Crystal & Symmetry & System & Theory & Remark & Result & observed \\
\hline
HPbSeBr & C2/m & S substituting for Br, 1 in 6 & hybrid DFT (HSE06) & doubtful: it includes the strain energy of another functional's geometry & substitution energy 2.35 eV & - \\
Ga3Al4As6Sb & Imm2, no. 44 & neutral Ga vacancy defect (site 2 of 3), supercell size: 28 atoms, reference: pure elements & DFT (r2SCAN) & - & formation energy 3.80 eV & - \\
Ba2NiPtO6 & P3m1, no. 156 & - & optB88-vdW & doubtful: it includes the strain energy of another functional's geometry & energy of mixing from BaNiO3 and BaPtO3 in the P63mc structure 2.149 meV/atom & - \\
Sc3NiAl5 & P31m & neutral Sc-on-Al antisite (6-fold site), 27-atom cell, from the pure elements & DFT (PBEsol) & - & formation energy 1.28 eV & - \\
FeGa2Al6 & P-62m, no. 189 & (10-10) face, slab thickness = 18.2 Å & DFT (PBEsol) & - & work function 4.33 eV & - \\
Pd3NiSb8 & R-3, no. 148 & neutral Sb on the Pd site, supercell size: 24 atoms, reference: pure elements & DFT (PBEsol) & - & formation energy 1.96 eV & - \\
K2PuCl6 & C2/m, no. 12 & (0 0 1) face, slab thickness = 12.0 Å & DFT (PBEsol) & - & mean distance to the nearest neighbour 2.685 Å; shortest distance between two atoms 2.545 Å & - \\
Na2TiO3 & C2/c, no. 15 & - & DFT (r2SCAN) & - & volume 13.2 Å³/atom & - \\
TaMoCN & P-3m1 & P substituting for C, 1 in 8 & DFT (PBEsol) & - & substitution energy 0.25 eV & - \\
MgCdHg2Se4 & P-1, no. 2 & - & DFT (PBEsol) & - & formation energy -0.49 eV/atom & - \\
LiF2H & R-3m & - & r²SCAN+D3(BJ) & doubtful: it includes the strain energy of another functional's geometry & formation energy -2.46 eV/atom & formation enthalpy -225.22 kcal/mol (298 K) \\
Ba3Fe3Si2NbO14 & P321, no. 150 & - & DFT (r2SCAN) & not the ground state & lattice constant a 8.579 Å; lattice constant c 5.239 Å & a = 8.523, c = 5.235 Å (langasite, 300 K, x-ray powder diffraction) \\
TaNi4Ga & C2/m, no. 12 & (1 0 0) face, slab thickness = 6.4 Å & DFT (PBEsol) & - & work function 4.83 eV & - \\
calcium nitride hydride & R-3m, no. 166 & (11-20) face, slab thickness = 7.1 Å & DFT (r2SCAN) & - & surface energy 1.24 J/m2 & - \\
IrGaAl4 & I4_1/amd, no. 141 & (0 1 0) face, slab thickness = 4.2 Å & hybrid DFT (HSE06) & - & calculated band gap 0.00 eV & - \\
ordered Ta0.6Nb0.4N & P-6m2, no. 187 & C replacing N (next to 6 Nb), with 20% carbon & DFT-LDA & - & density of states within about 0.4 eV of the Fermi level 0.315 states/eV per atom & - \\
B3P2As & P3m1, no. 156 & - & DFT (r2SCAN) & - & formation energy -0.35 eV/atom & - \\
Ba2V3O9 & P2_1, no. 4 & K replacing Ba (10-fold site), 1 out of 4 & DFT (r2SCAN) & - & net spin moment of the cell 1 μB; largest spin moment on one atom 0.620 μB & - \\
zirconium tritelluride & P2_1/m, no. 11 & - & r²SCAN+D3(BJ) & - & mean spacing of the layers 10.11 Å & - \\
La4Pd4ZnSn3 & Pm & - & DFT (r2SCAN) & - & formation energy -0.91 eV/atom & - \\
K2CuVS4 & Fddd, no. 70 & P replacing S, 1 out of 16 & hybrid DFT (HSE06) & - & substitution energy 2.34 eV & - \\
Sr2Ni3Pd3Sn & P1 & - & DFT (PBEsol) & - & formation energy -0.28 eV/atom & - \\
BaPt4Al4 & I4/m, no. 87 & (1 0 1) face, slab thickness = 8.2 Å & hybrid DFT (HSE06) & doubtful: it includes the strain energy of another functional's geometry & surface energy 1.40 J/m2 & - \\
LiLa2SbO6 & P2_1/c, no. 14 & (0 1 0) face, slab thickness = 11.5 Å & vdW-DF-cx & - & electron affinity 3.05 eV & - \\